Formula, Functional, Mean atomic volume [Å³ per atom], observed
H-lanthanum orthoborate, r²SCAN+rVV10, 12.7, volume = 12.86 Å³/atom (diffraction)